Computed values

In the lab, unstrained CoSi2 (Fm-3m) shows a volume of 12.87 Å³/atom (diffraction). According to RPBE, fluorite-type CoSi2 (+2% biaxial strain in the (001) plane) has a volume of 13.3 Å3/atom. At the PET-MAD-S 1.6 (machine-learned potential) level, AlIn3NSb3 [R3m] shows a volume of 27.4 Å3/atom. Experimentally, Pt3Ga (P4/mbm) has a volume of 14.76 Å³/atom (diffraction). At the PBEsol level, L12 Pt3Ga [Pm-3m] shows a volume of 14.7 Å3/atom. At the PET-MAD-S 1.6 (machine-learned potential) level, SiGe [P-3m1, No. 164] shows a volume of 21.4 Å3/atom. According to rev-vdW-DF2, WMoSe3Te [P3m1, No. 156] has a volume of 21.7 Å3/atom. When LaS (Fm-3m) is measured, the volume is 25.08 Å³/atom (diffraction). According to PBEsol, B1 LaS has a volume of 24.8 Å3/atom. At the PBE level, Au4Ni2Pd3Sb3 [P3m1] shows a volume of 20.2 Å3/atom. Measurements on Na3P (P63/mmc) find a volume of 23.32 Å³/atom (165 K, diffraction). At the PET-OMAD-S (machine-learned potential) level, hexagonal Na3P [P63/mmc] shows a volume of 23.2 Å3/atom.